Computed values

According to HSE06 hybrid DFT, In2O3 (P6_3/mmc) has an atomic volume of 13.3 A^3/atom. In the lab, In2O3 (R-3c) shows a volume of 12.61 Å³/atom (diffraction).

According to r2SCAN meta-GGA, Ca2Mg2AgAu3Zn2 (C2) has an atomic volume of 21.0 A^3/atom.

At the DFT (PBEsol) level, ZrFeRhGa (F-43m) (P = 3 GPa) shows an atomic volume of 14.1 A^3/atom.

At the optPBE-vdW level, Sc2Ge (P-3m1) shows an atomic volume of 25.3 A^3/atom.

According to vdW-DF3-opt2, Na2BaP2 (I4/mmm) has an atomic volume of 24.6 A^3/atom.

At the PET-MAD-S 1.6 (machine-learned potential) level, HgTl2SnBr4 (C2/m) shows an atomic volume of 33.8 A^3/atom.

At the PET-OMat-S (machine-learned potential) level, Ag3AuTe2 (R32) shows an atomic volume of 26.0 A^3/atom. Experimentally, Ag3AuTe2 (I4132) has a volume of 23.30 Å³/atom (diffraction).

According to SCAN+rVV10, V4CrFe (P4/mmm) has an atomic volume of 12.1 A^3/atom.

According to PET-MAD-S 1.6 (machine-learned potential), Pt3Ag2 (P-3m1) has an atomic volume of 16.0 A^3/atom.

According to PET-OMat-S (machine-learned potential), Ag2ZrP2 (P-3m1) has an atomic volume of 18.6 A^3/atom.

At the DFT-LDA level, CsYHgBr6 (P312) (P = 2 GPa) shows an atomic volume of 32.8 A^3/atom.

At the HSE06 hybrid DFT level, MgCd2S3 (Immm) shows an atomic volume of 19.4 A^3/atom.

According to r2SCAN+rVV10, Zr2SnS6 (P-3m1) has an atomic volume of 22.9 A^3/atom.

At the DFT (PBEsol) level, CaScS2 (P4/mmm) shows an atomic volume of 19.3 A^3/atom.

According to r2SCAN+D3(BJ), ordered In1.5Al0.5S3 (Cm) (P = 4 GPa) has an atomic volume of 20.7 A^3/atom.

At the DFT (PBEsol) level, Y2ZnSi (Amm2) shows an atomic volume of 22.2 A^3/atom.